First-principles data

Formula, Space group, Case, Functional, ΔHf [eV atom⁻¹], expt.
trigonal silicon phosphide, P3̄c1, -, r2SCAN+rVV10, -0.16, "SiP (Cmc21): formation enthalpy -62 kJ/mol (298 K, relative to white phosphorus)"
orthorhombic lead metagermanate, Cmc2₁, -, r2SCAN meta-GGA, -1.59, -
monoclinic HfMg₁₂O₁₈V₄, P2/m, -, r2SCANh, -2.92, -
monoclinic Ca₂Lu₃N₄, C2/m, -, r2SCAN meta-GGA, -1.58, -
LaIr2B2, Fddd, -, r2SCAN meta-GGA, -0.85, -
orthorhombic BiFeO₆W, Pna2₁, -, r2SCAN+U, -1.87, -
tetragonal B₂BaRu₂, I4/mmm, -, r2SCAN meta-GGA, -0.36, -
Hg2TlBi2, I4/mmm, -, r2SCAN+rVV10, 0.09, -
orthorhombic Ge₁₁N₆Sr₁₄, Pmmn, -, r2SCAN+rVV10, -0.82, -
orthorhombic neodymium oxyfluoride, Pnma, -, r2SCAN+rVV10, -4.12, "NdOF (R-3m): formation enthalpy -1202 kJ/mol (powder, 298 K, oxide melt drop solution calorimetry)"
HgGa2SiAs4, I-4, -, r2SCAN+rVV10, -0.21, -
PbBi3, R-3m, -, r2SCAN+D4, 0.05, -
monoclinic CaNb₂O₈Th, C2, -, r2SCAN meta-GGA, -3.39, -
As2Se5, Cc, -, r2SCAN+rVV10, -0.04, -
rhombohedral bismuth(III) sulfide, R3̄m, -, HSE06+D3, -0.39, Bi2S3 (Pnma): formation enthalpy -143 kJ/mol (298 K)
monoclinic Cu₃Hf₂NaO₆, C2/m, -, r2SCAN meta-GGA, -2.29, -
orthorhombic As₆Hf₄Ru₇, Amm2, -, r2SCAN meta-GGA, -0.65, -
pyrite-type rhodium ditelluride, -, -, r2SCAN+rVV10, -0.45, -
ilmenite lithium niobate, -, -, r2SCANh, -2.78, "LiNbO3 (rhombohedral, R3c): formation enthalpy -1342 kJ/mol (powder, 298 K, oxide melt solution calorimetry with thermochemical cycle)"
Sc4Rh3Ir, I4/mmm, -, r2SCAN meta-GGA, -1.09, -
cation-ordered wurtzite N₄WZn₃, -, -, HSE06 hybrid DFT, -0.29, -
monoclinic Ca₃HfLaO₉Ta, P2₁/c, -, r2SCAN meta-GGA, -3.49, -
CaMg5Ta2O2N6, Pc, -, DFT (PBEsol), -1.52, -
rhombohedral scandia, R3̄c, -, HSE06 hybrid DFT, -3.70, "Sc2O3 (Ia-3): formation enthalpy -1908 kJ/mol, or -3.9557 eV/atom"
cubic MnOs, Pm3̄m, -, r2SCAN meta-GGA, -0.06, -
orthorhombic CuInSSe, I2₁2₁2₁, -, r2SCAN meta-GGA, -0.59, -
rhombohedral HfLu₄O₁₄Ti₃, R3̄m, -, r2SCAN+U, -3.68, -
Mg3B6C, P6/m, -, r2SCAN meta-GGA, -0.05, -
sulvanite-type copper vanadium selenide, -, -, r2SCAN meta-GGA, -0.58, -
trigonal BaKRb₄, P3̄m1, ISPIN = 1, r2SCAN meta-GGA, 0.05, -
orthorhombic C₁₀H₂F₃, Amm2, -, r2SCAN meta-GGA, -0.51, -
hexagonal ordered W₀.₅Mo₀.₅Se₂, P6̄m2, -, rev-vdW-DF2, -0.62, -